Cr3Mg4B5 (space group C2/m); DFT (PBE); volume 14.2 Å³ per atom
orthorhombic TiLa2O5, +0.8% uniaxial strain along [100]; DFT (r2SCAN); lattice constant a 11.12 Å; lattice constant b 3.920 Å; lattice constant c 11.39 Å; density 5.428 g/cm³; mean distance to the nearest neighbour 2.075 Å; shortest distance from Ti to its first shell of neighbours 1.788 Å [measured: TiLa2O5 (Pnma): a = 11.009, b = 3.943, c = 11.406 Å (diffraction, on the paper's own axes); unstrained TiLa2O5 (Pnma): density = 5500 kg/m³]
Mg2CoZnO4 (space group P4mm); MACE-MPA-0 (machine-learned potential) (remark: not the ground state); elastic constant C44 89.96 GPa
δ-tungsten mononitride; DFT (PBEsol); density 16.26 g/cm³; mean distance to the nearest neighbour 2.185 Å; lattice constant a 2.845 Å; lattice constant c 2.882 Å; mean distance from the W site to its 6 nearest neighbours 2.185 Å [measured: density = 15940 kg/m³, or 15.94 g/cm³ (hexagonal), a = 2.893, c = 2.826 Å (simple hexagonal, 298 K)]
BN (boron nitride), 2D sheet, +3% biaxial strain in its plane; DFT (PBEsol); computed band gap 4.42 eV
TaK2SbO6 (space group P4/mmm), +2% uniaxial strain along [110]; DFT (r2SCAN) (remark: doubtful); hole mass (harmonic mean over directions) 1.225 m_e
InZn (space group Pmma), on the lattice of MgZn; DFT (PBE) (remark: without LO-TO splitting); top optical phonon 186 cm⁻¹
antiperovskite InTi3C; DFT (PBEsol); density of states within about 0.2 eV of the Fermi level 0.672 states/eV per atom